DFT results

Compound & Space group & Case & expt. & Method & Remark & Result \\
\hline
NbFe₆Ge₆ & P6/mmm, No. 191 & alternating spin-up and spin-down (0001) planes & NbFe6Ge6 (P6/mmm): ordered moment 2.05 μB (for Fe, 2 K, powder neutron diffraction) & r2SCAN+rVV10 & - & mean density of states in a window of roughly ±0.4 eV centred on EF 0.376 states/eV per atom; largest local spin magnetic moment μ_spin 2.502 Bohr magnetons \\
LaRu₂As₂ & I4/mmm, No. 139 & - & - & PBEsol & without LO-TO splitting & highest Γ-point phonon frequency 277 1/cm \\
TiTaMoCo9 & P4mm & - & - & SevenNet-0 (machine-learned potential) & - & cell volume per atom 11.8 Å^3/atom \\
Sc2InGaO6 & P-3m1 & - & - & PBEsol & - & hole eff. mass (directional harmonic avg.) 0.692 m_e \\
SrMgO₂ & Pnma, No. 62 & - & - & r2SCAN & doubtful & hole eff. mass (directional harmonic avg.) 1.294 m_e \\
EuGe2-type CaSi₂ & P-3m1, No. 164 & biaxially strained by -2.25% in the (11-20) plane & unstrained CaSi2 (P-3m1): volume 22.25 Å³/atom (diffraction) & MACE-MPA-0 (machine-learned potential) & - & cell volume per atom 20.5 Å^3/atom \\
Cs₂MnS₂ & Ibam, No. 72 & - & volume 33.54 Å³/atom (diffraction) & LDA & - & cell volume per atom 30.0 Å^3/atom \\
CoPd & R-3m, No. 166 & pressurized to 1.5 GPa & Pd0.5Co0.5 (alloy) at ambient pressure: band gap 0 eV (metallic, no gap) & PBEsol & - & theoretical energy gap 0.00 eV \\
Li₂TaNbO₆ & R3, No. 146 & biaxially strained by +0.75% in the (0001) plane & - & HSE06@PBE & - & theoretical energy gap 5.42 eV \\
C & - & sheet, -0.8% biaxial strain in its plane & - & PBEsol & - & elastic strain energy 4.935 meV per atom; average in-plane stress σ2D (+ tensile, − compressive) -3.503 N/m \\
CoPt₂Ni & Pmmm, No. 47 & biaxially strained by -1.5% in the (100) plane & - & EAM (force field) & - & elastic strain energy 5.008 meV per atom; average in-plane stress (tensile positive) -4.168 GPa \\
BaCaTi₂O₆ & P4/mmm, No. 123 & +1% strain applied along the [001] axis & - & PBEsol & - & elastic strain energy 1.042 meV per atom; σ_uniaxial (tensile > 0) 2.799 GPa \\
CaCH₂O₃Cl & C2/m, No. 12 & ε_biax = +2% in the (001) plane, all other strains zero & - & r2SCAN & - & average nearest-neighbour interatomic distance 1.427 angstrom; minimum first-shell distance around C 1.264 angstrom; distance from carbon to the furthest atom in its first coordination sphere 1.264 angstrom \\
Co₃Sn₂ & R-3m, No. 166 & biaxially strained by +4.5% in the (0001) plane & - & PBE & doubtful & cell volume per atom 16.7 Å^3/atom \\
AgBiBr₄ & P2/m, No. 10 & pressurized to 1 GPa & - & LDA & - & lattice constant a 6.269 angstrom; unit-cell parameter b 4.052 angstrom; length of lattice vector c 6.749 angstrom; volumetric mass density 6.172 g/cm3; average nearest-neighbour interatomic distance 2.747 angstrom; average nearest-neighbor distance at the 6-coordinate Bi site 2.845 angstrom \\
Ga₂AlP₂As & P3m1, No. 156 & - & - & GFN1-xTB (tight binding) & - & bulk modulus B0 64 GPa \\
SnGeO₂ & P4/nmm, No. 129 & - & - & LDA & - & cell volume per atom 15.0 Å^3/atom \\
BaSrHf₂O₆ & P4/mmm, No. 123 & uniaxial strain ∥ [110]: +2%, transverse dimensions constant & - & HSE06@PBE & - & theoretical smallest valence-to-conduction band gap at the same k-point 5.598 eV \\
CoPd3Ni2Si3 & I-4m2 & at 6 GPa & - & PBEsol & - & mean density of states in a window of roughly ±0.2 eV centred on EF 0.638 states/eV per atom \\
Sc3HfRu8 & R3m & - & - & r2SCAN+SOC & - & theoretical energy gap 0.00 eV \\
TiSiO₄ & I4₁md, No. 109 & - & - & PBEsol & - & volumetric mass density 4.258 g/cm3; average nearest-neighbour interatomic distance 1.792 angstrom; lattice constant a 6.179 angstrom; length of lattice vector c 5.717 angstrom; average nearest-neighbor distance at the 6-coordinate Ti site 1.940 angstrom \\
In3GaN4 & P3m1 & -0.8% uniaxial strain along [0001] & - & PBE & - & cell volume per atom 15.0 Å^3/atom \\
AgAlSeTe & Cc & -3.6% biaxial strain in the (001) plane & - & PBE & - & elastic strain energy 11.85 meV per atom; average in-plane stress (tensile positive) -1.911 GPa \\
HfTiF8 & P2 & - & - & PBE+D3(BJ) & - & cell volume per atom 14.7 Å^3/atom \\